First-principles data

With GGA-PBEsol, we obtain for cubic perovskite BaFeO3 a net spin moment of 0.71 μB/atom. In experiments on it, the saturation moment per atom is 0.7 μB (cubic perovskite, powder, in a saturating field, magnetisation). Calculations on AgAlSe2 in P3m1 (+0.75% uniaxial strain along [1-100]) with revTPSS yield a cell volume per atom of 21.3 Å^3/atom. In experiments on unstrained AgAlSe2 (I-42d), the volume is 23.83 Å³/atom (diffraction). Calculations on Au3Bi2KRb2 in R-3m, #166 (under 3 GPa) with vdW-DF-cx yield a cell volume per atom of 29.0 Å^3/atom. Calculations on SSe2Zn3 in Immm, #71 with GGA-PBEsol yield a cell volume per atom of 17.5 Å^3/atom. With LAK, we obtain for AgHf2 in I4/mmm, #139 an electronic DOS in a window of about ±0.2 eV centered on the Fermi energy of 0.324 states/eV per atom and a mean Fermi velocity ⟨v_F⟩ of 5.562 10⁵ m/s. Calculations on CSiZr2 in Pmc2_1, #26 with r2SCAN+D3(BJ) yield a ΔE_f of -0.56 eV atom⁻¹. Calculations on Al3Au2CuY3 in P-62m, #189 with HSE (remark: doubtful: it includes the strain energy of another functional's geometry) yield a ΔE_f of -0.76 eV atom⁻¹. With MS1, we obtain for Ag2CoRhTe8 in C2/m, #12 an electronic DOS in a window of about ±0.4 eV centered on the Fermi energy of 0.359 states/eV per atom. With vdW-DF3-opt2, we obtain for Pt2Si3Ge in Pm an electronic DOS in a window of about ±0.4 eV centered on the Fermi energy of 0.352 states/eV per atom and a PtGe2–PtSi2 mixing energy (Pnnm endmembers as reference) of 1.153 meV per atom. With GGA-PBEsol, we obtain for chalcopyrite AgInTe2 (under 1 GPa) (remark: doubtful: the gap is so narrow that the bands may be crossed or inverted) a theoretical minimum direct band gap of 0.127 eV. Experiment gives AgInTe2 (I-42d) at ambient pressure a smallest direct gap of 1.12 eV (300 K, absorption). With HSE, we obtain for W3Zn2CdIn6 in Fmmm an electronic DOS in a window of about ±0.4 eV centered on the Fermi energy of 0.098 states/eV per atom. With r2SCAN+rVV10, we obtain for N3V2Zr in P4/mmm, #123 an electronic DOS in a window of about ±0.4 eV centered on the Fermi energy of 0.565 states/eV per atom, a spin polarization ratio near the Fermi energy of 55.56 % and a largest atomic spin magnetic moment of 1.707 Bohr magnetons. Calculations on AsB5N2P2 in I-4m2, #119 (under 2.5 GPa) with r²SCAN yield an a of 2.995 angstrom, a c of 21.23 angstrom, a crystallographic density D_x of 3.817 g/cm³, a mean distance to the closest neighbouring atom of 1.796 angstrom, a shortest center-to-vertex distance in the B coordination polyhedron of 1.718 angstrom and a distance from boron to the furthest atom in its first coordination sphere of 1.904 angstrom. Calculations on CuP2Zr6 in P-62m, #189 with PET-OMat-S (machine-learned potential) (remark: without LO-TO splitting) yield a top zone-centre optical mode of 286 cm⁻¹. With GGA-PBEsol, we obtain for AgAlCuGaTe4 in I-4, #82 a ΔE_f of -0.24 eV atom⁻¹. Calculations on AgLaNiZn in R3m, #160 with PET-OMat-S (machine-learned potential) yield a G_VRH of 22.74 GPa, a Young's modulus (Voigt–Reuss–Hill average) of 61.51 GPa, a second-order elastic constant C11 of 107.7 GPa, a second-order elastic constant C12 of 61.75 GPa, a second-order elastic constant C13 of 49.49 GPa and a second-order elastic constant C33 of 92.54 GPa. With HSEsol, we obtain for stannite Cu2CdSnSe4 in I-42m a theoretical minimum direct band gap of 0.659 eV. When it is measured, the band gap is 0.96 eV. Calculations on K2BaMnBr6 in P-3m1 with GGA-PBEsol (remark: doubtful) yield a hole effective mass (harmonic mean over directions) of 2.112 m0. Calculations on F4FeLi in I-4, #82 with HSE (remark: without LO-TO splitting) yield a top zone-centre optical mode of 640 cm⁻¹. With HSE, we obtain for Ba3Cl2IP3Sr3 in Cm, #8 (under biaxial strain of -1.2% in the (001) plane) (remark: without LO-TO splitting) a top zone-centre optical mode of 253 cm⁻¹. Calculations on YAgS2 in P212121 with GGA-PBEsol yield a hole effective mass (harmonic mean over directions) of 0.627 m0, a G_VRH of 28.95 GPa, a Young's modulus (Voigt–Reuss–Hill average) of 76.45 GPa, a polycrystalline Poisson's ratio ν (Hill average) of 0.321 and a polycrystalline longitudinal sound velocity of 4.632 km s⁻¹. Calculations on As2MgSn2 in Cmc2_1, #36 with MACE-MPA-0 (machine-learned potential) yield an incompressibility of 35 GPa. With HSE, we obtain for O8PSr3V in R3m, #160 (under 10 GPa) a theoretical bandgap energy of 5.83 eV. Calculations on AlO4P in I-4, #82 with GGA-PBEsol yield a second-order elastic constant C33 of 60.03 GPa, a second-order elastic constant C44 of 15.50 GPa, a polycrystalline longitudinal sound velocity of 4.685 km s⁻¹, a polycrystalline transverse sound velocity of 3.148 km s⁻¹ and a Debye temperature Θ_D from the average sound velocity of 408.2 K. Experiment gives AlO4P (α-quartz type, P3121) a longitudinal speed of sound of 5.29 km/s (298 K, Hill average from single-crystal constants, ultrasonic pulse), a transverse speed of sound of 3.55 km/s (298 K, Hill average from single-crystal constants, ultrasonic pulse) and a Debye temperature of 492.5 K (298 K, from elastic constants, ultrasonic pulse).